First-principles data

compound  space group  system  theory  remark  maximum zone-center phonon frequency (no LO-TO splitting) [cm⁻¹]  experiment
BeHg2Zn2O5  C2/m  -  MACE-MPA-0 (machine-learned potential)  without LO-TO splitting  850  -
Be1 S2 Zn1  P3m1, #156  -  DFT-PBEsol  without LO-TO splitting  565  -
LaCuOSe (lanthanum copper oxyselenide)  P4/nmm, #129  (001) in-plane biaxial strain of +3%, no out-of-plane cell relaxation  DFT-PBEsol  without LO-TO splitting  408  -
As2 Ga1 In1  P3m1, #156  with the lattice vectors of InGaP₂  DFT-PBE  without LO-TO splitting  277  -
B2 CuZn  -  at p = 10 GPa  rSCAN  without LO-TO splitting  235  -
wurtzite cadmium(II) selenide  -  -  DFT (r2SCAN)  without LO-TO splitting  184  -
Al2 Ni1 Ru1  P4/mmm, #123  -  PET-OMat-S (machine-learned potential)  without LO-TO splitting  379  -
Ge3 Si1  P6̄m2, #187  -  MACE-MPA-0 (machine-learned potential)  without LO-TO splitting  392  -
Mg3 Pb3 S4 Se2  Cm, #8  -  SevenNet-l3i5 (machine-learned potential)  without LO-TO splitting  246  -
WZ indium monophosphide  -  uniaxial strain ∥ [11̄00]: +0.8%  GFN1-xTB (tight binding)  without LO-TO splitting  335  unstrained InP (zincblende, F-43m): highest zone-centre phonon 308.2 cm⁻¹ (4.2 K, quoted from earlier work)
tetragonal tungsten silicide  I4/mmm, #139  (001) in-plane biaxial strain of -2.4%  WC  doubtful: differences from other cells or methods may come from unequal k-meshes, smearings or other settings; without LO-TO splitting  447  WSi2 (I4/mmm): highest zone-centre phonon 450 cm⁻¹ (film, Raman scattering)
SnS  -  sheet, +1.5% biaxial strain in its plane  DFT (LDA)  without LO-TO splitting  303  -
SnGe  C2/m  +4.5% biaxial strain in the (010) plane, other dimensions held  PET-OMat-S (machine-learned potential)  without LO-TO splitting  148  -
Ni3 Pd2 Ru1 Si3  Amm2, #38  -  SevenNet-l3i5 (machine-learned potential)  without LO-TO splitting  386  -
BN (boron nitride)  -  two-dimensional (2D) nanosheet  rSCAN  without LO-TO splitting  1379  -
indium monoantimonide-I  -  -  DFT-PBEsol  without LO-TO splitting  172  highest zone-centre phonon 180 cm⁻¹ (zinc blende, Raman spectroscopy)
IrPtNi2Si4  Pm  -  PET-OMat-S (machine-learned potential)  without LO-TO splitting  407  -
In4Al2N3As3  P3m1  -  SevenNet-l3i5 (machine-learned potential)  without LO-TO splitting  508  -
I6 Rb1 Sn2 Tl1  P4/mmm, #123  -  PET-OMat-S (machine-learned potential)  without LO-TO splitting  111  -
Ca1 Cu2 Sb2 Sr1  P3̄m1, #164  -  PET-OMat-S (machine-learned potential)  without LO-TO splitting  185  -
CsCl-type InRh  Pm3̄m, #221  -  PET-OMat-S (machine-learned potential)  without LO-TO splitting  164  -
Al1 In1 Sb2  P3m1, #156  uniaxial strain ∥ [112̄0]: -1%  DFT (r2SCAN)  without LO-TO splitting  310  -
Ni1 Pd1 Si1  F4̄3m, #216  -  DFT-PBEsol  without LO-TO splitting  294  -
InBr (indium monobromide)  Cmcm, #63  uniaxial strain ∥ [100]: -2%  rev-vdW-DF2  without LO-TO splitting  92  -